Simulation summary

| Formula | Symmetry | System | Theory | Remark | Result | observed |
|---|---|---|---|---|---|---|
| HfTiGe2O8 | Cm | neutral Ge vacancy (site 1 of 2), 36-atom cell | DD-PBE0 | - | calculated largest spacing between adjacent energy levels near the Fermi level 2.842 eV; calculated ε(lowest unoccupied) − ε(highest occupied) 2.842 eV; M_tot per cell 4 μ_B; largest on-site spin moment 1.490 μ_B | - |
| ZrTl2Ga intermetallic | Fmmm | - | PET-MAD-S 1.6 (machine-learned potential) | - | average volume per atom 21.8 Å3/atom | - |
| yttrium palladium sulfide (Y7Pd2S2) | Imm2 | (010) facet, 7.4 Å film | PBEsol | - | workfunction 3.66 eV | - |
| strontium scandate | Fd-3m | Sn(Sc), 1 in 8 | r²SCAN | - | substitution energy 6.75 eV | - |
| YZn2Ga2 | I4/mmm | - | r2SCAN+D3(BJ)-ATM | - | formation enthalpy -0.49 eV atom⁻¹ | - |
| FrK2Ag2AuBi2 | C2/m | - | HSE06 | - | calculated bandgap energy 1.41 eV | - |
| Fe3Co2Ni intermetallic | P4mm | (110) facet, 6.9 Å film | r²SCAN | doubtful: it includes the strain energy of another functional's geometry | specific surface energy 2.34 J m-2 | - |
| M-type lutetium tantalate | C2/c | Li(Ta), 1 in 4 | AM05 | - | M_tot per cell 4 μ_B; largest on-site spin moment 0.754 μ_B | - |
| magnesium boride (Mg2B) | P-3m1 | C(B), 1 in 18 | r2SCAN+SOC | doubtful: it includes the strain energy of another functional's geometry | substitution energy 0.70 eV | - |
| BiSbSSeTe | Pm | - | r2SCAN-L | doubtful: it includes the strain energy of another functional's geometry | formation energy referenced to the P21/m phases of Sb2SSeTe and Bi2SSeTe 4.124 meV per atom | - |
| silicon | C2/m | (100) facet, 12.0 Å film, hydrogen-capped | HISS | - | calculated bandgap energy 1.97 eV | bulk Si (diamond cubic, Fd-3m): band gap 1.1 eV |
| KLiO | Cmce | (001) surface, 6.4 Å film | HLE16 | - | calculated bandgap energy 2.86 eV | - |